First-principles data

HfTiSi2 (Cm), Ge substituting for Si (site 5 of 6), 6.25% Ge by DFT (PBEsol) → lattice parameter a 13.35 Å, b-axis length 7.388 Å, unit-cell parameter c 5.105 Å, mean dopant–neighbour distance over the 9 closest atoms 2.647 Å, volume change per atom 0.420 %
BN (P-6m2), neutral N interstitial, 36-atom cell by rev-vdW-DF2 → max. displacement of host atoms 0.758 Å
orthorhombic GeS (Pnma) by optB88-vdW → calculated bandgap energy 1.34 eV [experiment: band gap 1.8 eV (orthorhombic)]
HfCoNiSi2 (010) surface (C2/m), film thickness 5.5 Å by DFT (PBEsol) → γ_surf 2.65 J m⁻²
2H-WSSe, two-dimensional crystal, 2-layer slab by hybrid DFT (HSE06) → calculated E_g (direct) 1.628 eV [experiment: WSSe (alloy, P63/mmc): optical gap 1.77 eV (1 layer, micro-photoluminescence peak)]
Hf2Sn2S3Se5 (Pm) by SevenNet-0 (machine-learned potential) (remark: doubtful: it includes the strain energy of another functional's geometry) → formation energy per atom -0.89 eV per atom
ZrTiSe2Te2 (Pm), P substituting for Se (next to 2 Ti and 1 Zr), 1 in 8 by PBE+D3(BJ) → DOS within ~0.4 eV of E_F 0.338 states/eV per atom
ordered W0.5Mo0.5Te2 (Pmma), two-dimensional crystal, 1 ML by HSE06@PBE → electron affinity χ 3.26 eV